Calculated properties

r2SCAN+D3 predicts that spinel LiTi2O4 has a volume of 10.4 Å³ per atom. In the lab, LiTi2O4 (Fd-3m) shows a volume of 10.55 Å³/atom (diffraction).

revPBE+D3 gives La3S4 (I-43d) a volume of 22.7 Å³ per atom. When it is measured, the volume is 23.52 Å³/atom (diffraction).

r2SCAN+D4 gives BaCoF4 (Cmc21) a volume of 14.7 Å³ per atom. As measured, BaCoF4 (Cmc21) has a volume of 15.11 Å³/atom (296 K, diffraction).

DFT-r2SCAN gives spinel zinc thiochromite (Fd-3m) a volume of 17.9 Å³ per atom. Experimentally, it has a volume of 17.72 Å³/atom (diffraction).

BLYP gives AlB2-type TaB2 (P6/mmm) a volume of 9.5 Å³ per atom. Experimentally, it has a volume of 8.81 Å³/atom (diffraction).

MS2 predicts that Pd2Al (Pnma) has a volume of 14.2 Å³ per atom.

r2SCANh predicts that columbite calcium metaniobate has a volume of 12.5 Å³ per atom. In the lab, it shows a volume of 12.41 Å³/atom (diffraction).

vdW-DF2 gives Ag7PbP3S12 (P21/c) (remark: it relaxed far from the starting structure) a volume of 24.9 Å³ per atom. Experimentally, it has a volume of 21.37 Å³/atom (293 K, diffraction).

r2SCAN+D3 gives rock salt lithium chloride a volume of 16.2 Å³ per atom. As measured, it has a volume of 17.00 Å³/atom (diffraction).

revPBE gives gamma′-trinickel aluminide (Pm-3m) a volume of 11.6 Å³ per atom.

DFT-PBEsol predicts that BaTe4O9 (C2/c) has a volume of 16.7 Å³ per atom. In the lab, BaTe4O9 (C2/c) shows a volume of 16.88 Å³/atom (293 K, diffraction).

DFT-PBEsol gives HgIn2Te4 (I-42m) a volume of 34.2 Å³ per atom. In experiments on HgIn2Te4 (I-4), the volume is 33.81 Å³/atom (diffraction).

revPBE predicts that purple tungsten oxide (P2/m) has a volume of 13.7 Å³ per atom. Measurements on W18O49 (P2/m) find a volume of 13.13 Å³/atom (diffraction).

DFT-PBE gives antifluorite Mg2Ge (Fm-3m) a volume of 22.1 Å³ per atom.

DFT-r2SCAN predicts that bütschliite K2Ca(CO3)2 has a volume of 13.7 Å³ per atom. When it is measured, the volume is 13.76 Å³/atom (diffraction).

DFT-PBE gives CsMnBr3 (P63/mmc) a volume of 34.6 Å³ per atom. When CsMnBr3 (P63/mmc) is measured, the volume is 32.76 Å³/atom (diffraction).